First-principles data

HfNbAl₆ [C2/m] | PET-OMat-S (machine-learned potential) | bulk modulus 115 GPa
In₃AlP₄ [P3m1] | PET-OMAD-S (machine-learned potential) | VRH shear modulus G 31.90 GPa | aggregate Young's modulus Y (VRH) 82.93 GPa | C11 113.7 GPa | C12 51.31 GPa | C13 39.66 GPa | C33 132.8 GPa
PbCdSeTe [R3m], at 1.5 GPa | r2SCAN | theoretical minimum vertical band gap 1.205 eV
MoSe₂, ultrathin sheet, +2.25% in-plane biaxial strain | GFN1-xTB (tight binding) | direction-averaged hole mass mh (harmonic mean) 1.637 m_0 | strain energy 9.446 meV atom⁻¹ | avg. in-plane σ2D (tension > 0) 1.981 N/m
Mo2FeB2 [P4/mbm], -1% uniaxial strain along [100] | PBEsol | net magnetic moment μ 0.34 μB/atom
rutile-type SiO₂ | r2SCAN | energy per atom referenced to the Ama2 structure 132.7 meV atom⁻¹
CuInGaO4 [R3m] | SevenNet-l3i5 (machine-learned potential) | average volume per atom 12.0 Å3/atom
Zn₆S₃SeTe₂ [P3m1], (0001)-plane biaxial strain: -0.8% | PBE | direction-averaged hole mass mh (harmonic mean) 0.310 m_0
TiMoTe₄ [C2/m] | rev-vdW-DF2 | heat of formation -0.38 eV/atom
Al₄PAs₂Sb [Pmm2] | PET-OMAD-S (machine-learned potential) | Debye temperature from elastic constants 357.4 K
RuCoNi2Si8 [P2/m], -3% biaxial strain in the (001) plane | LDA (remark: doubtful) | strain energy 23.45 meV atom⁻¹
MgSO4 [Cmcm], -0.75% uniaxial strain along [010] | PBEsol | average volume per atom 11.0 Å3/atom [measured: unstrained MgSO4 (Cmcm): volume 11.03 Å³/atom (300 K, diffraction)]